DFT results

Q: What does r2SCAN give for NaZnAl13Te20 in P1?
A: The volume is 32.6 A^3/atom.

Task: estimate the r2SCAN result for monoclinic As4F30TiY2 in C2/m, No. 12.
Answer: volume 13.5 A^3/atom

Task: estimate the r²SCAN+U result for Ba2CmMoO6 in P-1.
Answer: volume 15.4 A^3/atom

Task: estimate the r2SCAN result for monoclinic silver pyrosilicate in C2/m, No. 12.
Answer: volume 14.2 A^3/atom
In the lab, it shows a volume of 14.11 Å³/atom (diffraction).

Task: estimate the r²SCAN+rVV10 result for rhombohedral S4Sc5Se in R-3m, No. 166.
Answer: volume 18.0 A^3/atom

Q: What does r2SCAN give for rhombohedral FeTcTi2 in R-3m, No. 166?
A: The volume is 14.1 A^3/atom.

Task: estimate the r2SCAN result for triclinic H2O6STi in P-1, No. 2.
Answer: volume 12.2 A^3/atom

Q: What does HSE06 give for rhombohedral Ca3Mn2O5 in R-3m, No. 166?
A: The volume is 12.5 A^3/atom.

Q: What does r²SCAN+rVV10 give for Pb4BiMn5Te10 in C2/m?
A: The volume is 28.9 A^3/atom.

Q: What does r2SCAN give for Ni7Pt4Te in P4/mmm?
A: The volume is 13.0 A^3/atom.

Task: estimate the r2SCAN result for tetragonal titanium diphosphide in I4/mcm, No. 140.
Answer: volume 15.1 A^3/atom

Q: What does r2SCAN give for triclinic BeLi4O3 in P-1, No. 2?
A: The volume is 8.2 A^3/atom.